CuPO3F (P-1): theory against experiment

### Volume
| source | value | notes |
|---|---|---|
| r2SCAN | 13.24 Å³/atom | calculated |
| HSE06+D3 | 12.9 Å³/atom | calculated |
| r2SCAN+U+rVV10 | 12.89 Å³/atom | calculated |
| r2SCAN+U | 13.3 Å³/atom | calculated |
| expt. | 13.04 Å³/atom | 120 K, diffraction |